Calculated properties

Formula, Space group, System, Theory, Result, observed
HgSnAs₂, Cm, -, PET-MAD-S 1.6 (machine-learned potential), lowest optical phonon at the zone centre (negative if imaginary) 36.37 cm⁻¹, -
Co₈InSiAl₆, Fmmm, -, MACE-MPA-0 (machine-learned potential), lowest optical phonon at the zone centre (negative if imaginary) 105.5 cm⁻¹, -
CsRbBrI, P4/mmm, "ε_[100] = -3%, uniaxial", r2SCAN+D4, lowest optical phonon at the zone centre (negative if imaginary) 22.04 cm⁻¹, -
In2Ga2PSb3, P4mm, -, PET-OMAD-S (machine-learned potential), lowest optical phonon at the zone centre (negative if imaginary) -62.01 cm⁻¹, -
PdS, P6₃/mmc, +2% (0001) biaxial strain, LDA, lowest optical phonon at the zone centre (negative if imaginary) 79.92 cm⁻¹, -
ZrNbHg₆, Amm2, -, PET-MAD-S 1.6 (machine-learned potential), lowest optical phonon at the zone centre (negative if imaginary) 28.45 cm⁻¹, -
Cu₂RhAl₃, P4/mmm, -, PBEsol, lowest optical phonon at the zone centre (negative if imaginary) 115.8 cm⁻¹, -
Sr₅PbS₆, P-31m, -, PBEsol, lowest optical phonon at the zone centre (negative if imaginary) 45.93 cm⁻¹; mean electronic relative permittivity 5.742; long-wavelength refractive index (mean over directions) 2.396; birefringence (extraordinary less ordinary index) 0.071, -
LiO₂I, P4₂/ncm, -, BEEF-vdW, lowest optical phonon at the zone centre (negative if imaginary) -136.2 cm⁻¹, -
C₈H₃₂N₄O₁₆P₄, I-4, under 1 GPa pressure, rVV10, lowest optical phonon at the zone centre (negative if imaginary) 51.79 cm⁻¹, -
RaCrS₂, P4/nmm, -, PBEsol, lowest optical phonon at the zone centre (negative if imaginary) 42.39 cm⁻¹, -
NaGeP, R3m, -, PET-OMat-S (machine-learned potential), lowest optical phonon at the zone centre (negative if imaginary) 102.2 cm⁻¹, -
rutile GeO₂, -, "ε_[100] = -0.5%, uniaxial", PBEsol, lowest optical phonon at the zone centre (negative if imaginary) 151.2 cm⁻¹; mean electronic relative permittivity 4.399; long-wavelength refractive index (mean over directions) 2.097, "unstrained GeO2 (P42/mnm): electronic permittivity 4.4 (along c); unstrained GeO2 (tetragonal, rutile, P42/mnm): refractive index 2.05"
C₂₂H₁₂N₂O₂S, P-1, under 1 GPa pressure, r2SCAN+D3(BJ), lowest optical phonon at the zone centre (negative if imaginary) 41.90 cm⁻¹, -
CuGePS, R3m, -, PBEsol, lowest optical phonon at the zone centre (negative if imaginary) 71.87 cm⁻¹, -
Nb₇Ru, Im-3m, -, HSE06, lowest optical phonon at the zone centre (negative if imaginary) 98.95 cm⁻¹, -
BAl₃N₂P₂, P3m1, -, PET-MAD-S 1.6 (machine-learned potential), lowest optical phonon at the zone centre (negative if imaginary) -387.8 cm⁻¹, -
BaLiZnAl, R3m, -, SevenNet-0 (machine-learned potential), lowest optical phonon at the zone centre (negative if imaginary) 67.19 cm⁻¹, -
CaIn2PbCl6, R3, -, PET-OMAD-S (machine-learned potential), lowest optical phonon at the zone centre (negative if imaginary) 43.74 cm⁻¹, -
ScAu₆Zn, P4/mmm, -, PBEsol, lowest optical phonon at the zone centre (negative if imaginary) 49.20 cm⁻¹, -
MgAuSb, F-43m, +2% biaxial strain in the (001) plane, PET-OMAD-S (machine-learned potential), lowest optical phonon at the zone centre (negative if imaginary) 115.8 cm⁻¹, -
Ir₅InAl₄, P4/mmm, -, HSE06, lowest optical phonon at the zone centre (negative if imaginary) 49.77 cm⁻¹, -
WMn2InB4, Pmmm, -, PET-OMat-S (machine-learned potential), lowest optical phonon at the zone centre (negative if imaginary) 65.07 cm⁻¹, -
CoCuIn, I4mm, -, HISS, lowest optical phonon at the zone centre (negative if imaginary) 160.1 cm⁻¹, -